DFT results

LiMnSb2 (P4/nmm) by AM05 → largest on-site spin moment 3.358 μ_B
CSi11 (Pm), (001)-plane biaxial strain: -0.5% by PBE → mean density of states in a window of roughly ±0.4 eV centred on EF 0.067 states/eV per atom, elastic strain energy 0.690 meV atom⁻¹, half-trace of the in-plane stress tensor (compression negative) -1.127 GPa
AlGaN2 (P3m1) by PET-OMat-S+D3(BJ) (machine-learned potential) → ΔEf -1.1 eV/atom
HfSi4Ti3 (Pmc21) by PET-OMat-S (machine-learned potential) → energy relative to the Pm ordering with 30% unlike pairs 6.522 meV atom⁻¹
TaZn2 (P63/mmc) by PBE → a-axis length 5.060 Å, cell length c 8.105 Å, density 11.52 g cm⁻³, avg. NN distance rNN 2.617 Å, shortest center-to-vertex distance in the Ta coordination polyhedron 2.927 Å, longest center-to-vertex distance in the Ta coordination polyhedron 3.125 Å [expt.: a = 5.07, c = 8.21 Å (MgZn2 type (C14))]
NiPd (Pm-3m) by LDA → mean density of states in a window of roughly ±0.2 eV centred on EF 1.574 states/eV per atom, Fermi velocity averaged over the Fermi surface 3.152 10⁵ m/s, largest on-site spin moment 0.000 μ_B, spin polarization near the Fermi level -53.68 %
Mg5S6Zn (Cmmm) by PBEsol+D3 → ΔEf -1.6 eV/atom
hexagonal-diamond Ge (P63/mmc), +1.6% uniaxial strain along [11-20] by AM05 → volume per atom 23 Å³/atom [expt.: unstrained Ge (Fd-3m): volume = 22.64 Å³/atom (298 K, diffraction)]
rutile-type rhodium(IV) oxide, [110] axis strained uniaxially by +2.25% by WC → computed band gap 0.0 eV
Al2CuRu (Cmmm) by SevenNet-l3i5 (machine-learned potential) → lowest ω_opt(Γ) (< 0 if imaginary) 60.14 1/cm
AgLi5Te3 (P-62m) by r²SCAN → electron effective mass 0.54 m0
trigonal elemental selenium (P3221), strained +6.75% in shear between [1-100] and [0001] by r2SCAN+D3(BJ) (remark: doubtful: it relaxed to a cell whose proportions differ from the given one's by over 8%) → direction-averaged hole mass mh (harmonic mean) 0.333 m0, elastic strain energy 7.815 meV atom⁻¹, shear stress τ 1.305 GPa [expt.: unstrained Se (trigonal, P3121): hole mass = 1.4 m_e (density-of-states)]
C4Ti3W (R-3m), (10-10)-plane biaxial strain: +0.8% by GFN1-xTB (tight binding) → volume per atom 10 Å³/atom
FeNi6Pt (Fm-3m), (001)-plane biaxial strain: -1.5% by PBEsol → magnetization M 0.9 μB/atom
InAlN2 (Pmn21) by PBEsol → computed direct band gap 1.049 eV [expt.: Al0.5In0.5N (alloy, wurtzite, P63mc): optical gap = 2.56 eV (film, sputtered on sapphire, degenerate n-type 10^20-10^21 cm-3, Burstein-Moss shifted)]
trizinc diphosphide (Ia-3) by PBEsol (remark: doubtful: the gap is so narrow that the bands may be inverted) → electron effective mass 0.25 m0